Calculated properties

crystal; symmetry; functional; remark; result; experiment
RuLiNaF6; C2/c; DFT-r2SCAN; -; calculated smallest direct gap 0.70 eV; -
CrFr2Br4; I4/mmm; DFT-HSE06; -; calculated smallest direct gap 1.81 eV; -
FeSrO2I; C2/m; r²SCAN+U; -; "calculated smallest direct gap 2.02 eV; calculated band-gap energy (incl. SOC) 1.85 eV"; -
EuKPSe4; P21/m; DFT-HSE06; -; calculated smallest direct gap 1.58 eV; band gap = 1.88 eV
C14H12O8Zn2; I41/a; DFT-HSE06; -; "calculated smallest direct gap 6.12 eV; calculated band-gap energy (incl. SOC) 6.06 eV"; -
NaNdO2; I41/amd; GW (G₀W₀@r²SCAN); 4f levels left out; "calculated smallest direct gap 5.63 eV; QP renormalization factor Z_VBM 0.76; QP renormalization factor Z_CBM 0.85"; -
CdTl2LiBr5; Cmc21; r²SCAN+rVV10; -; "calculated smallest direct gap 2.75 eV; calculated band-gap energy (incl. SOC) 2.63 eV"; -
Cu(HSeO3)2·2H2O; P21/c; DFT-HSE06; -; calculated smallest direct gap 4.07 eV; -